{"formula": "CuGaOS", "sg": "P2_1/c", "xc": "DFT-r2SCAN", "theoretical Eg^dir [eV]": 0.427}
{"formula": "InGeS3", "sg": "C2/m", "xc": "rVV10", "theoretical Eg^dir [eV]": 0.697}
{"formula": "RbTlI2(10-10) surface", "sg": "R-3m", "case": "5.8 Å film", "xc": "N12-SX", "remark": "doubtful: a label or description may not fit the structure that was computed", "theoretical Eg^dir [eV]": 3.592}
{"formula": "MgZrN2", "case": "thin (001)-oriented layer, about 11 Å thick ({11-20} on the underlying hexagonal axes), with Cd for the outermost Mg", "xc": "rev-vdW-DF2", "theoretical Eg^dir [eV]": 1.369}
{"formula": "FrLiHgSe2(100) surface", "sg": "I-4m2", "case": "8.8 Å film", "xc": "DFT-HSE06", "theoretical Eg^dir [eV]": 2.255}
{"formula": "Ra2TeH2(101) surface", "sg": "I4/mmm", "case": "12.7 Å film", "xc": "HSEsol", "theoretical Eg^dir [eV]": 2.302}
{"formula": "CsRbPdS2", "sg": "Imm2", "xc": "r2SCAN+SOC", "theoretical Eg^dir [eV]": 1.731}
{"formula": "zinc molybdate(001) surface", "sg": "P2/c", "case": "9.7 Å film", "xc": "DFT-r2SCAN", "theoretical Eg^dir [eV]": 3.283, "experiment": "bulk ZnMoO4 (P2/c): band gap 3.17 eV (powder, diffuse reflectance)"}
{"formula": "Pb2SnSSe2(100) surface", "sg": "Imm2", "case": "8.5 Å film", "xc": "HSEsol", "theoretical Eg^dir [eV]": 1.541}
{"formula": "KZnSb(11-20) surface", "sg": "P-6m2", "case": "11.2 Å film", "xc": "HSEsol", "theoretical Eg^dir [eV]": 1.180}
{"formula": "Cd2OS(110) surface", "sg": "Cmc2_1", "case": "3.5 Å film", "xc": "AM05", "theoretical Eg^dir [eV]": 1.970}
{"formula": "Sr2RuH6", "sg": "Fm-3m", "xc": "HISS+SOC", "theoretical Eg^dir [eV]": 4.306}
{"formula": "Sc2GeTe4", "sg": "I-4m2", "xc": "DFT-PBEsol", "remark": "doubtful: the gap is so narrow that the bands may be crossed or inverted", "theoretical Eg^dir [eV]": 0.071}
{"formula": "Na4AgCl5(11-20) surface", "sg": "R-3m", "case": "5.9 Å film", "xc": "DFT-HSE06", "theoretical Eg^dir [eV]": 4.022}
{"formula": "RbSnInCl6(11-20) surface", "sg": "P312", "case": "3.5 Å film", "xc": "HISS", "theoretical Eg^dir [eV]": 4.287}
{"formula": "Ca2CdBi2", "sg": "Cmc21", "case": "(100) surface, 9.5 Å film", "xc": "DFT-HSE06", "theoretical Eg^dir [eV]": 0.544}
{"formula": "GeSiS3", "sg": "P2_1/c", "xc": "HISS", "theoretical Eg^dir [eV]": 3.210}
{"formula": "orthorhombic sodium fluoroborate(100) surface", "case": "3.4 Å film", "xc": "optB88-vdW", "theoretical Eg^dir [eV]": 7.623}
{"formula": "Ga5As4Sb(100) surface", "sg": "I-4", "case": "18.2 Å film", "xc": "vdW-DF2", "theoretical Eg^dir [eV]": 0.858}
{"formula": "AgCuIn2Se4(100) surface", "sg": "I-42m", "case": "14.8 Å film", "xc": "DFT-HSE06", "theoretical Eg^dir [eV]": 0.871, "experiment": "AgCuIn2Se4 (alloy, I-42d): band gap 1.14 eV (film, optical absorption)"}
{"formula": "Cd3Zn2SeTe4(010) surface", "sg": "Imm2", "case": "6.6 Å film", "xc": "HISS", "theoretical Eg^dir [eV]": 2.284}
{"formula": "Mg2CdHgTe4", "sg": "P3m1", "xc": "HISS", "theoretical Eg^dir [eV]": 1.622, "mh* (harmonic average over directions) [m₀]": 0.277}
{"formula": "beta-lead dioxide(001) surface", "case": "6.8 Å film", "xc": "DFT-HSE06", "theoretical Eg^dir [eV]": 1.274}
{"formula": "Li3Ba2NbN4", "sg": "C2/c", "xc": "TASK", "theoretical Eg^dir [eV]": 3.642}